DFT results

Formula  Symmetry  Case  Theory  Remark  Volume [A^3/atom]  experimental value
Au₂VNb₂  I4/mmm  -  MS-PBEl  -  16.6  -
Ba₆SiGeO₂  I-42m  +3% uniaxial strain parallel to [110]  GGA-PBEsol  -  30.0  -
PbMgNaCs  Ama2  -1.5% uniaxial strain parallel to [001]  r²SCAN  -  41.4  -
ZrVCu2Ga4  P4mm  -  HSE  -  15.3  -
iron disilicide (FeSi₂)  P6/mmm  -  r²SCAN  -  13.0  FeSi2 (P4/mmm): volume 12.88 Å³/atom (diffraction)
NiSr₃O  Pm-3m  -  LDA+U  -  23.9  -
Co₃Ru₂Si₁₀  R-3m  pressure: 2.5 GPa  r²SCAN  -  13.3  -
AlIrMnNb  F-43m  -  r²SCAN  -  14.1  -
C₃ClN  P2₁/m  pressure: 3 GPa  rev-vdW-DF2  -  14.4  -
WCrB₈  Pmn2₁  pressure: 12 GPa  GGA-PBEsol  -  7.6  -
CoMnAs₃  Cmmm  -  rev-vdW-DF2  -  16.6  -
Nb₃B₄  Immm  ε_biax = +2% in the (100) plane  HSE12s  -  10.6  unstrained Nb3B4 (Immm): volume 10.97 Å³/atom (diffraction)
HgYCsSe₃  Cmcm  +1.5% uniaxial strain parallel to [010]  GGA-PBEsol  -  30.8  unstrained HgYCsSe3 (Cmcm): volume 30.65 Å³/atom (153 K, diffraction)
CoNi3  P-6m2  +1% biaxial strain in the (0001) plane  CHGNet 0.3.0 (machine-learned potential)  -  10.9  -
ordered Sn₀.₅Ge₀.₅Se₂  C2/m  -  r2SCAN+rVV10  doubtful: two programs disagree under rev-vdW-DF2  25.1  -
TlLa₂NaS₄  P2/m  -  r²SCAN  -  27.8  -
Zr₅C₄O  R-3m  -  HSE  -  12.8  -
CsIBr₆  P-1  initial symmetry P-1  TM  -  37.1  -
Ag₅MgSr  I-4m2  ε_biax = +0.5% in the (001) plane  GGA-PBEsol  -  20.1  -
TlLi₂ICl₂  I-42m  -  GGA-PBEsol  -  25.9  -
HgZn₂Se₃  P1  -  PET-OMat-S (machine-learned potential)  -  23.4  -
In₃CuNiPdY₃  P-6  -  SevenNet-0 (machine-learned potential)  -  21.2  -
CdPb₃Se₄  I4/mmm  I4/mmm-ordered  r²SCAN  -  27.9  -
GaCoFeV  P4₂22  -  MACE-MPA-0 (machine-learned potential)  -  11.8  -
AlIn₂TiO₆  R3  -  GGA-PBEsol  -  10.8  -
Mn₂RhIr₅Zr₈  Cm  -  PET-OMat-S (machine-learned potential)  -  18.5  -
VTaSiC3  P3m1  -  r²SCAN  -  12.0  -
ordered Sn₀.₂₅Ge₀.₃₇₅Si₀.₃₇₅  Amm2  -  SevenNet-l3i5 (machine-learned potential)  -  25.1  -
In₃Y₂LaSe₆  C2/m  C2/m configuration, 67% heteroatomic pairs  PET-OMat-S (machine-learned potential)  -  30.0  -
Mn₂TaB  Cmcm  -  r²SCAN  -  10.9  -
stannite CZSiS  -  ε_biax = -0.8% in the (110) plane  PET-OMat-S (machine-learned potential)  -  18.2  unstrained Cu2ZnSiS4 (Pmn21): volume 18.26 Å³/atom (296 K, diffraction)
Al₂Ga₃P₄As  R3m  -  TPSS  -  21.1  -